rock-salt NbC [Fm-3m]; LAK; mean atomic volume: 11.5 Å³ per atom [experiment: volume 11.16 Å³/atom (diffraction)]
orthorhombic Al2InGaTe4 [I222]; PET-MAD-S 1.6 (machine-learned potential); mean atomic volume: 29.6 Å³ per atom
rhombohedral In2PSb [R3m]; PET-MAD-S 1.6 (machine-learned potential); mean atomic volume: 30.1 Å³ per atom
monoclinic GaInO3 [Cm]; MACE-MPA-0 (machine-learned potential); mean atomic volume: 12.7 Å³ per atom [experiment: GaInO3 (P63/mmc): volume 11.42 Å³/atom (diffraction)]